Computed values

[r²SCAN] sodium zirconium nitride (NaZr3N4) (#166): formation energy = -1.67 eV per atom
[r²SCAN] intermetallic Tb4FeGa12 (#229): ratio of the second-greatest to the greatest of the three principal plasma energies = 1, share of sunlight that a flat surface absorbs = 34 %, transmittance of daylight through a film 10 nm thick = 16 %, plasmonic quality −ε1/ε2 at 300 nm = 0.561, reflectance at 300 nm = 57 %, contrast of the reflectance between polarisations at 300 nm = 0 points
[Boltzmann equation in r2SCAN+U] CaLaMnNbO6 (#4), temperature: 300 (remark: without scattering by spins): mean lattice thermal conductivity in r2SCAN+U at 300 K = 2.66 W/(m K), lattice thermal conductivity in its worst direction at 300 K by the Boltzmann equation in r2SCAN+U = 2.54 W/(m K), ratio of the best direction's lattice thermal conductivity to the worst's at 300 K by the Boltzmann equation in r2SCAN+U = 1.12
[r²SCAN] BaY2Se3 (P-3m1): resistivity at 300 K of a square wire 8 nm wide in r2SCAN, with any correction for spin-orbit coupling = 52.7 μΩ cm, Drude lifetime of the electrons at 300 K in r2SCAN, with any correction for spin-orbit coupling = 7.7 fs, phonon-limited resistivity at 77 K by Ziman's formula = 7.09 μΩ cm, plasma energy in r2SCAN, with any correction for spin-orbit coupling = 4.13 eV, rise of the phonon-limited resistivity with temperature at 300 K in r2SCAN, with any correction for spin-orbit coupling = 0.349 % per K, ratio of the highest to the lowest resistivity by direction in r2SCAN, with any correction for spin-orbit coupling = 1.36
[r²SCAN] neodymium iridium oxide (Nd6IrO12) (#148) (remark: 4f levels left out): calculated band gap = 1.10 eV
[r²SCAN] chromium aluminum carbide MAX phase (10-12) surface (#194): work function = 4.16 eV
[HSE] scandium indium oxide (Sc2In4O9) (#165): formation energy = -2.30 eV per atom
[GGA-PBEsol] zirconium nickel antimonide (Zr3Ni3Sb4) (#220): formation energy = -0.73 eV per atom
[r2SCAN+U] CrP2O7 (#2): shear modulus = 44 GPa, Young's modulus = 96 GPa
[a thermal average over PBEsol's bands (fitted to HSE06's)] sphalerite (zinc sulfide): electrons' conductivity mass on HSE06's bands = 0.212 mₑ
[Boltzmann equation in PET-MAD, on a structure that the potential relaxed and DFT didn't] potassium copper zirconium selenide (KCuZrSe3) (#63), temperature: 300: mean lattice thermal conductivity at 300 K by the Boltzmann equation in a learned potential = 1.79 W/(m K), lattice thermal conductivity in its best direction at 300 K by the Boltzmann equation in a learned potential = 2.43 W/(m K), lattice thermal conductivity in its worst direction at 300 K by the Boltzmann equation in a learned potential = 0.53 W/(m K), ratio of the best direction's lattice thermal conductivity to the worst's at 300 K by the Boltzmann equation in a learned potential = 4.57, mean lattice thermal conductivity with one isotope of each element at 300 K by the Boltzmann equation in a learned potential = 1.80 W/(m K), mean width of the phonons, as a share of their frequency, at 300 K by the Boltzmann equation in a learned potential = 3.85 %
[GGA-PBEsol] pseudobrookite-type cobalt dititanate, compare: mixture: volume in PBEsol = 11.16 Å³ per atom, formation energy in PBEsol = -2.502 eV per atom, largest moment on an atom in PBEsol = 2.30 μB
[HSE] InTa3O9 (P21/m): calculated least direct gap = 4.60 eV
[r²SCAN] gamma-titanium aluminide (#123): density = 3.86 g/cm³, energy above competing phases = -22 meV/atom, cohesive energy = 4.58 eV/atom, states at Fermi level = 0.76 per eV per atom; vs experimental value: TiAl (L1_0, P4/mmm): cohesive energy = 4.51 eV per atom; TiAl (γ, P4/mmm): density = 3.7 g/cm³
[r²SCAN] barium zinc fluoride (Ba2Zn7F18) (#2): density = 5.23 g/cm³, energy above competing phases = -9 meV/atom, cohesive energy = 4.09 eV/atom
[rev-vdW-DF2] SbSe2 (C2/m): calculated least direct gap = 0.55 eV
[r²SCAN] strontium palladium arsenide (SrPd4As2) (#65): formation energy = -0.67 eV per atom
[Boltzmann equation in r2SCAN+rVV10] In2SbAs (#122) (remark: without scattering by electrons): ratio of the best direction's lattice thermal conductivity to the worst's at 300 K by the Boltzmann equation in r2SCAN = 1.05, lattice thermal conductivity in its worst direction at 300 K by the Boltzmann equation in r2SCAN = 12.14 W/(m K), mean lattice thermal conductivity at 300 K by the Boltzmann equation in r2SCAN = 12.55 W/(m K)
[HSE] rhombohedral perovskite lanthanum aluminate: calculated band gap = 5.31 eV; vs experimental value: band gap = 5.5 eV (rhombohedral perovskite, single crystal, 300 K, VUV optical absorption)
[r2SCAN+rVV10] strontium cadmium oxide (Sr3CdO4) (#221): density = 5.72 g/cm³, energy above competing phases = 40 meV/atom, cohesive energy = 4.89 eV/atom
[the Bethe-Salpeter equation for an X-ray absorption spectrum (on r2SCAN's bands)] cesium thulium sulfide (CsTmS2) (#166): cross-section at the first peak of the S K edge by the Bethe-Salpeter equation = 0.21 Mb
[r²SCAN] Tl2SeBr4 (213) surface (#139): surface energy = 0.10 J/m²
[HSE] strontium indate (#62): calculated band gap = 3.46 eV; vs experimental value: band gap = 3.6 eV (tunnel structure)
[r2SCAN+rVV10] titanium technetium antimonide (TiTc2Sb) (#225): shear modulus = 112 GPa, Young's modulus = 289 GPa
[Boltzmann equation in r2SCAN] Ba2(CN2)F2 (#64), temperature: 300: mean lattice thermal conductivity at 300 K by the Boltzmann equation in r2SCAN = 2.53 W/(m K), lattice thermal conductivity in its worst direction at 300 K by the Boltzmann equation in r2SCAN = 1.92 W/(m K), ratio of the best direction's lattice thermal conductivity to the worst's at 300 K by the Boltzmann equation in r2SCAN = 1.49, mean width of the phonons, as a share of their frequency, at 300 K by the Boltzmann equation in r2SCAN = 5.63 %, share of the lattice thermal conductivity that is tunnelling between modes at 300 K by the Boltzmann equation in r2SCAN = 10.52 %
[DD-RSH-CAM with spin-orbit coupling] Cu2HgSiS4 (#31): calculated excess of the least direct gap over the band gap by DD-RSH-CAM = 0.02 eV
[r²SCAN] CaCu5-type SrCu5 (10-10) surface: surface energy = 1.08 J/m²
[r²SCAN] zirconium aluminum nitride (Zr4AlN2) (#194) (remark: the magnetic order is undecided): magnetic moment = 0.08 μB per atom
[Slack's formula on r2SCAN+U's elastic constants] scandium molybdenum oxide (Sc2MoO6) (#136): lattice thermal conductivity at 300 K by Slack's formula = 9.0 W/(m K)
[GGA-PBEsol] intermetallic FeCo6Al5 (#65): largest spin polarisation along any direction of a current that phonons alone scatter = 0.00 %, size of the mean spin polarisation of a current that phonons alone scatter = 0.00 %, phonon-limited resistivity at 300 K along the best direction = 21.77 μΩ cm
[r2SCAN+rVV10] Ba8AgGa2 (C2/m) (remark: the magnetic order is undecided): magnetic moment = 0.03 μB per atom
[r²SCAN] scandium nickel arsenide (ScNi4As2) (#136), (110)-oriented surface, non-spin-polarized: surface energy = 1.53 J/m²